Calculations on CaRu2CP (No. 63) with r2SCAN yield a real part of the dielectric function at 633 nm of 5.7 and an imaginary part of the dielectric constant at a wavelength of 633 nm of 15. With r2SCAN shifted to the HSE06 gap, we obtain for SrAgSeF (No. 129) an index of refraction at 589 nm for light polarized perpendicular to the c-axis of 2.61 and a n_c(589 nm) of 2.43. Calculations on BaGa2O4 (barium gallate) (No. 36) with r2SCAN yield an electron band mass of 0.38 m0. With r2SCAN+rVV10 shifted to the HSE06 gap, we obtain for C4H5LiO2 (No. 15) a n (λ = 589 nm, E at 27° to a) of 1.50, a n_b(589 nm) of 1.65 and a n at 589 nm along the indicatrix axis 41° from the crystallographic c axis of 1.84. With HSE06, we obtain for CuMgRhF6 (No. 102) a calculated smallest direct band-gap energy E_g,dir of 1.38 eV and a calculated E_g (with SOC) of 1.34 eV. Calculations on K2ZrTe3 (No. 14) with r2SCAN+rVV10 yield a c-axis electron effective mass of 0.17 m0, a b-axis electron effective mass of 1.5 m0 and an electron effective mass perpendicular to the bc plane of 14 m0. Calculations on T1-phase sodium niobium oxide with r2SCAN yield a V/N of 11.8 Å^3/atom. Experiment gives NaNbO3 (Pbcm) a volume of 11.89 Å³/atom (diffraction). With r2SCAN+rVV10, we obtain for KBiGeS3 (No. 11) a Ge 4s-band center vs. VBM (occupied states) of -7.32 eV, a Ge 4p PDOS per atom integrated over occupied states of 2.2, a S 3p PDOS per atom integrated over occupied states of 4.7 and a S 3p-band center vs. VBM (occupied states) of -2.66 eV. Calculations on Mg6ZnSn (No. 38) with r2SCAN yield a mean Bader atomic volume of magnesium of 10.1 Å^3, a mean Bader atomic volume of zinc of 37.1 Å^3 and a mean Bader atomic volume of tin of 48.8 Å^3. With r2SCAN, we obtain for Sc2PdAl8 (P4/mmm) an unscreened Drude plasma energy of 4.93 eV, a minimum unscreened ħω_p over polarizations of 3.21 eV, a lowest bulk plasmon energy of 15.88 eV, a solar absorptance of an opaque sample of 41 %, a luminous transmittance of a 10 nm thick film of 15 % and a hyperbolic bandwidth of 0.00 eV. With r2SCAN, we obtain for Y6SbP3S2 (No. 12) an average QTAIM charge of Y of 1.81 e, an average QTAIM charge of Sb of -1.73 e, an average QTAIM charge of P of -1.99 e and an average QTAIM charge of S of -1.56 e. Calculations on Rb2BaInAs2 (Pmc21) with r2SCAN+rVV10 yield an In 5p PDOS per atom integrated over occupied states of 2.0, an As 4s PDOS per atom integrated over occupied states of 1.7, an occupied As 4s band center relative to the Fermi level of -10.21 eV, an As 4p PDOS per atom integrated over occupied states of 4.4 and an occupied As 4p band center relative to the Fermi level of -1.99 eV. Calculations on LaPd5InP2 (No. 123) with r2SCAN (remark: metallic, and in good metals electrons carry most of the heat) yield a bulk-to-shear modulus ratio of 3.25, a longitudinal wave velocity of 4.65 km/s, a sound velocity v_T (shear mode) of 2.17 km/s, a mean sound velocity v_m of 2.44 km/s, a Θ_D of 284 K and a minimum lattice thermal conductivity κ_min of 0.76 W/m-K. With r2SCAN+rVV10, we obtain for Bi5Nb3O15 (No. 30) an effective mass of electrons in the layer plane of 0.59 m0, an electron DOS effective mass of 1.6 m0, an effective conduction band density of states (300 K) of 5e+19 per cm³, a gap to the next-higher conduction band of 0.00 eV, an effective mass (holes) of 6.8 m0 and an intralayer hole effective mass of 4.6 m0. Calculations on PaFe4P12 (No. 204) with r2SCAN yield a P 3p PDOS per atom integrated over occupied states of 3.4 and a P 3p-band center vs. VBM (occupied states) of -4.89 eV. Calculations on Cu3GeSe2S2 (No. 5) with r2SCAN yield a stiffness matrix element C46 of 0.2 GPa.